Computed values

Calculations on a Cu4Al(0001) slab (R-3m) (10.4 Å thick layer) with GGA-PBE (remark: doubtful) yield a D(EF) of 0.369 states/eV per atom.
Calculations on a Ni3Sn-type Mg3Cd(0001) slab (5.1 Å thick layer) with GGA-PBE (remark: doubtful) yield a D(EF) of 0.469 states/eV per atom.
With r²SCAN, we obtain for TiSi2 (Immm) a D(EF) of 0.411 states/eV per atom and a mean carrier speed at the Fermi energy of 6.786 10⁵ m/s.
Calculations on nickel monosilicide (Pmmn) with PW91 yield a D(EF) of 0.274 states/eV per atom and a mean carrier speed at the Fermi energy of 5.934 10⁵ m/s.
With GGA-PBE, we obtain for face-centered cubic cobalt a D(EF) of 1.235 states/eV per atom, a mean carrier speed at the Fermi energy of 3.732 10⁵ m/s, a spin polarization near the Fermi level of -73.57 % and a largest local magnetic moment (spin contribution) of 1.744 μ_B. In experiments on Co (cubic close-packed (fcc), nanocrystalline, Fm-3m), the ordered moment is 1.8 μB (film, 21.6 nm, for Co, 300 K, SQUID magnetometry).
With LDA, we obtain for Mn3Pt (P63/mmc) a D(EF) of 0.481 states/eV per atom.
With LDA, we obtain for LaB5C (P4mm) a D(EF) of 0.197 states/eV per atom.
Calculations on TiSnS2Se2 (Pm) with optB88-vdW yield a D(EF) of 0.213 states/eV per atom.
With RPBE, we obtain for a Ta2NbGe6(001) slab (C222) (20.2 Å thick layer) a D(EF) of 0.602 states/eV per atom.
Calculations on a RuCoGa2(110) slab (P4/mmm) (8.2 Å thick layer) with GGA-PBEsol yield a D(EF) of 0.963 states/eV per atom.
Calculations on γ-TiCu (P4/nmm) with GGA-PBEsol yield a D(EF) of 0.605 states/eV per atom and a mean carrier speed at the Fermi energy of 3.781 10⁵ m/s.
Calculations on CaZrSi2 (Amm2) with GGA-PBE yield a D(EF) of 0.469 states/eV per atom, a mean carrier speed at the Fermi energy of 4.139 10⁵ m/s, a VRH shear modulus G of 61.40 GPa, an isotropic Young's modulus in the Voigt–Reuss–Hill (VRH) scheme of 149.2 GPa, a polycrystalline Poisson's ratio ν (Hill average) of 0.215 and an aggregate compressional wave velocity VP of 6.606 km s⁻¹.
With r²SCAN, we obtain for a nickel(001) slab (Fm-3m) (21.1 Å thick layer) (remark: doubtful) a D(EF) of 1.203 states/eV per atom.
With GGA-PBEsol, we obtain for a RuCo2(0001) slab (P-3m1) (6.1 Å thick layer) (remark: not the ground state; doubtful) a D(EF) of 1.312 states/eV per atom.
Calculations on SnCuO2 (P4mm) with r²SCAN (remark: doubtful) yield a D(EF) of 0.336 states/eV per atom and a mean carrier speed at the Fermi energy of 4.006 10⁵ m/s.
With r²SCAN, we obtain for the (110) surface of α-MoSi2 (I4/mmm) (11.3 Å film) a D(EF) of 0.271 states/eV per atom.
With GGA-PBEsol, we obtain for a L12 FeNi3(111) slab (8.1 Å thick layer) (remark: doubtful) a D(EF) of 0.842 states/eV per atom and a spin polarization near the Fermi level of -66.96 %.
Calculations on a TaNbSb2(100) slab (Imm2) (7.3 Å thick layer) with GGA-PBEsol yield a D(EF) of 0.689 states/eV per atom.
With GGA-PBEsol, we obtain for an AuCuAl4(110) slab (Cmme) (11.0 Å thick layer) (remark: doubtful) a D(EF) of 0.294 states/eV per atom.
Calculations on an Ir2Al9(001) slab (P2_1/c) (8.7 Å thick layer) with GGA-PBE (remark: doubtful) yield a D(EF) of 0.448 states/eV per atom.
With LDA, we obtain for a sheet of SbGaSe2Te (R3m) (3 layers) a D(EF) of 0.147 states/eV per atom.
With rVV10, we obtain for a 2D slab of MnFeCl4 (C2/m) (2 layers thick) a D(EF) of 0.815 states/eV per atom, a spin polarization near the Fermi level of -100 % and a largest local magnetic moment (spin contribution) of 4.344 μ_B.
Calculations on a HfGa2-type TiAl2(001) slab (18.1 Å thick layer) with LDA yield a D(EF) of 0.378 states/eV per atom.
Calculations on HfTiN2 (P-3m1) with GGA-PBE yield a D(EF) of 0.409 states/eV per atom and a mean carrier speed at the Fermi energy of 4.090 10⁵ m/s.
With PW91, we obtain for PtCdPb (P4/nmm) (remark: doubtful: the k-mesh, or the interpolation on it, may be too coarse) a D(EF) of 0.429 states/eV per atom.
Calculations on a MnCo2(0001) slab (P-3m1) (17.9 Å thick layer) with MS2 (remark: doubtful) yield a D(EF) of 1.345 states/eV per atom.
Calculations on a HfFeSe(110) slab (F-43m) (8.1 Å thick layer) with GGA-PBE (remark: doubtful) yield a D(EF) of 0.399 states/eV per atom.
Calculations on the (010) surface of Ni2GaAs (Pmn21) (10.9 Å film) with LDA (remark: doubtful) yield a D(EF) of 0.420 states/eV per atom.
Calculations on a RuAg2(111) slab (Fm-3m) (14.4 Å thick layer) with LDA yield a D(EF) of 0.753 states/eV per atom, a spin polarization near the Fermi level of -39.57 % and a largest local magnetic moment (spin contribution) of 1.568 μ_B.
With PBE+D3(BJ), we obtain for a sheet of TiSnSe4 (P2/m) (2 layers) (remark: doubtful) a D(EF) of 0.218 states/eV per atom.
With r²SCAN, we obtain for a ferrous oxide(101) slab (P4_2/mmc) (7.4 Å thick layer) (remark: not the ground state) a D(EF) of 0.452 states/eV per atom, a spin polarization near the Fermi level of -26.40 % and a largest local magnetic moment (spin contribution) of 3.364 μ_B.
With LDA, we obtain for TiGe (P6_3/mmc) a D(EF) of 0.228 states/eV per atom and a mean carrier speed at the Fermi energy of 3.433 10⁵ m/s.